DFT results

Calculations on TiTaIrPtGe2 [Pmm2, orthorhombic] with HSE06 yield a calculated minimum direct energy gap of 1.79 eV, a density of 11.99 g/cc and an energy above the lowest-energy combination of other phases of 28 meV per atom.

With r²SCAN+rVV10, we obtain for Mg3BiSb5 [I212121] (temperature: 300) a lattice thermal conductivity κL in the c direction at 300 K from the phonon BTE with the r2SCAN functional of 2.13 W/mK.

With r²SCAN+D4, we obtain for GeTe [Cmc21] a mean atomic volume of 34.1 Å³/atom. As measured, GeTe (Fm-3m) has a volume of 27.16 Å³/atom (diffraction).

With optB86b-vdW, we obtain for BaMgPbSb [P-3m1, trigonal] a magnetization M of 0.00 μB/atom.

With r2SCAN, we obtain for CaAu5 [F-43m, cubic] a heat of formation of -0.44 eV atom⁻¹.

With r2SCAN, we obtain for the CsIrTaO6 (010) surface [Imma, orthorhombic] an ionization potential (IP) of 6.02 eV.

Calculations on LaTiS3 [Pnma, orthorhombic] with r2SCAN yield a compression modulus of 84 GPa.

With r2SCAN, we obtain for the chalcopyrite CuBTe2 (101) surface a specific surface energy of 0.48 J/m2.

Calculations on the SiSe2 (110) surface [I-42d, tetragonal] with r²SCAN+rVV10 yield a specific surface energy of 0.67 J/m2.

Calculations on HgGe2Si2O7 [P-1, triclinic] (gap: HSE06, wavelength: 589, thickness: 500) with r²SCAN with independent particles and HSE06's gap, at long wavelengths yield an index of refraction n(λ → ∞) at the independent-particle level of 1.75 and a static birefringence Δn (IPA) of 0.276.

Calculations on K2NiO2 [Pa-3, cubic] with r²SCAN+U (remark: the magnetic order is undecided) yield a magnetization M of 0.40 μB/atom.

With anisotropic Eliashberg theory in r²SCAN, we obtain for Nb4C3O2 [Cm] an anisotropic Eliashberg Tc (r2SCAN) of 7.2 K.

With r2SCAN, we obtain for MgNb2N3 [P6_3/mcm, hexagonal] a compression modulus of 277 GPa.

With r2SCAN, we obtain for zircon-type YbVO4 a density of 6.20 g/cc, an energy above the lowest-energy combination of other phases of -185 meV per atom and a cohesive energy of the solid of 6.09 eV atom⁻¹.

Calculations on Li3Ta2NbIr3Ga3 [P3m1, trigonal] with r²SCAN+rVV10 yield a mean atomic volume of 14.2 Å³/atom.

With r²SCAN+U, we obtain for Mg3FeAlGeO8 [R3m, rhombohedral] a heat of formation of -2.64 eV atom⁻¹.

Calculations on the CoAl3 (11-20) surface [P6_3/mmc, hexagonal] (treated as non-magnetic) with r2SCAN yield a specific surface energy of 1.50 J/m2.

Calculations on RhSbSe [Pmn2_1, orthorhombic] with r2SCAN yield a compression modulus of 119 GPa.

With r²SCAN+rVV10, we obtain for Sb4Te2Se [R-3m, rhombohedral] a density of 6.26 g/cc, an energy above the lowest-energy combination of other phases of 10 meV per atom, a cohesive energy of the solid of 2.81 eV atom⁻¹ and a density of states at the Fermi energy of 0.02 per eV per atom.

Calculations on PbBiMnO4 [P2_1/c, monoclinic] with r²SCAN+U yield a lowest energy among non-FM spin configurations, referenced to FM of -32 meV per magnetic atom.

Calculations on TiMoN2 [P6_3/mmc, hexagonal] with r2SCAN yield a compression modulus of 323 GPa.

Calculations on CoFeSe2 [P-4m2, tetragonal] with HSEsol yield a heat of formation of -0.60 eV atom⁻¹.

With r²SCANh, we obtain for SrCN2 [C2/m, monoclinic] a mean atomic volume of 16.4 Å³/atom. As measured, SrCN2 (R-3m) has a volume of 17.12 Å³/atom (293 K, diffraction).

With r²SCAN+rVV10, we obtain for Ca2HgAsP [Cmc2_1, orthorhombic] a compression modulus of 53 GPa.